Crystal; Symmetry; System; Method; Result; experiment
B2 TaRu; -; -; DFT (PBEsol); "theoretical density 15.12 g cm⁻³; mean nearest-neighbor separation 2.720 Å; a 3.140 Å; average distance from the Ta site to its 8 nearest neighbors 2.720 Å"; "a = 3.187 Å (diffraction); TaRu (L1_0, P4/mmm): density 14.83 g/cm³"
BP; Fmm2; -; rev-vdW-DF2; "theoretical density 2.118 g cm⁻³; mean nearest-neighbor separation 1.852 Å; a 3.214 Å; cell length b 7.346 Å; cell parameter along the c axis 5.552 Å; shortest B–X distance (X any atom) 1.852 Å"; BP (cubic, F-43m): density 2.9 g/cm³ (298 K)
InAlSbAs; R3m; -; DFT (PBEsol); "theoretical density 4.901 g cm⁻³; mean nearest-neighbor separation 2.556 Å; a 4.337 Å; cell parameter along the c axis 21.12 Å; average distance from the Sb site to its 4 nearest neighbors 2.699 Å"; -
PdTe2; Pa-3; -; rVV10; "theoretical density 7.751 g cm⁻³; mean nearest-neighbor separation 2.798 Å; a 6.767 Å; average distance from the Te site to its 3 nearest neighbors 2.798 Å"; PdTe2 (Cd(OH)2 (C6) type, P-3m1): density 8.3 g/cm³ (single crystal, X-ray density)
Mn₂ZnSe₄; Fd3̄m; (001) biaxial strain, ε = -1.2%; DFT (PBE); "theoretical density 5.379 g cm⁻³; mean nearest-neighbor separation 2.501 Å; d_min(Se–first shell) 2.477 Å; distance from Se to its farthest first-shell neighbor 2.600 Å; lattice strain perpendicular to the (001) planes 1.839 %"; -
NbAlBi; Cc; -; DFT (PBE); "theoretical density 8.215 g cm⁻³; mean nearest-neighbor separation 2.820 Å; a 5.672 Å; cell length b 9.831 Å; cell parameter along the c axis 9.904 Å; conventional unit cell angle β 105.6 degrees"; -
ZrO2; Pca21; -; r2SCAN meta-GGA; "theoretical density 5.978 g cm⁻³; mean nearest-neighbor separation 2.071 Å; a 5.288 Å; cell length b 5.076 Å; cell parameter along the c axis 5.100 Å; shortest Zr–X distance (X any atom) 2.041 Å"; "a = 5.26, b = 5.068, c = 5.077 Å (diffraction, on the paper's own axes); ZrO2 (monoclinic, P21/c): density 5.65 g/cm³"
double perovskite NbScBa₂O₆; -; -; DFT (PBEsol); "theoretical density 6.100 g cm⁻³; mean nearest-neighbor separation 2.188 Å; a 8.211 Å; average distance from the Sc site to its 6 nearest neighbors 2.110 Å"; a = 8.234 Å (X-ray powder diffraction)
W₃In; Fm3̄m; -; DFT (PBEsol); "theoretical density 16.63 g cm⁻³; mean nearest-neighbor separation 2.785 Å; a 6.432 Å; average distance from the W site to its 8 nearest neighbors 2.785 Å"; -
HfGa₂BaO₆; I4̄2m; -; DFT (PBEsol); "theoretical density 7.998 g cm⁻³; mean nearest-neighbor separation 2.066 Å; a 5.428 Å; cell parameter along the c axis 7.769 Å; average distance from the Ga site to its 6 nearest neighbors 2.003 Å"; -
TiNaNBr; R3m; -; DFT (PBEsol); "theoretical density 4.326 g cm⁻³; mean nearest-neighbor separation 2.356 Å; a 3.307 Å; cell parameter along the c axis 20.04 Å; average distance from the Br site to its 15 nearest neighbors 3.136 Å"; -
WTaSi; Cmcm; -; DFT-LDA; "theoretical density 14.18 g cm⁻³; mean nearest-neighbor separation 2.621 Å; a 4.403 Å; cell length b 9.143 Å; cell parameter along the c axis 4.572 Å; average distance from the Ta site to its 10 nearest neighbors 2.783 Å"; -